Simulation summary

Crystal  Space group  System  observed  Theory  Remark  Volume per atom [Å³ per atom]
tetragonal Li4ZrS4  #121  -  -  LDA  -  20.6
Pd5Ag2Te  I4mm  -  -  optB86b-vdW  -  16.5
monoclinic PdTeO3  #11  -  -  rev-vdW-DF2  -  15.1
monoclinic Ba2IrO4  #10  -  -  SevenNet-0 (machine-learned potential)  -  19.9
SrMgSn2O6  R3  -  -  r2SCAN  -  12.7
rhombohedral Ta2V2C3  #160  -  -  PBEsol  -  10.9
orthorhombic Ag9Zn  #47  -  -  HSE06  -  17.4
tetragonal AgPtCuAl5  #99  -  -  PET-OMat-S (machine-learned potential)  -  15.3
rhombohedral Sr4Te3  #166  uniaxial [1-100] strain of -2.4%  -  GAM  -  42.8
orthorhombic perovskite CaVO3  -  -  -  PBEsol  doubtful  10.5
Ga2TeSe  P-6m2  P-6m2 order with 0% unlike pairs  -  rev-vdW-DF2  -  27.7
MgPt4Zn3  I4/mmm  -  -  r2SCAN  -  14.5
hexagonal MnNiSi  #194  at 6 GPa  -  r2SCAN  doubtful  11.3
rhombohedral Ba3ZnSe4  #167  -  -  r2SCAN  -  32.8
tetragonal SrZnBiF  #129  -  -  PBEsol  -  22.2
alpha-Ta  -  -  volume 18.06 Å³/atom (diffraction)  LDA  -  17.2
orthorhombic Nb2SbO7F  #65  -  -  r2SCAN  -  12.0
trigonal Zn3Cd3SSe5  #156  -  -  PET-OMat-S (machine-learned potential)  -  26.1
hexagonal Y3IrAl3SnGe  #174  uniaxial [11-20] strain of +0.75%  -  PBEsol  -  20.3
InSe  C2/m  -  -  r²SCAN+D3(BJ)  doubtful: it relaxed to a cell whose proportions differ from the given one's by over 8%  26.8
GaAl5N5Sb  P3m1  +0.75% biaxial strain in the (0001) plane  -  rev-vdW-DF2  -  13.4
rhombohedral Al4BN4Sb  #160  -  -  PBEsol  -  12.2
rhombohedral Ir3CuAl3  #160  -  -  MACE-MPA-0 (machine-learned potential)  -  14.3
rhombohedral AgBiTe2  #166  initialized in the R-3m phase  AgBiTe2 (P-3m1): volume 29.89 Å³/atom (diffraction)  PBEsol  -  28.0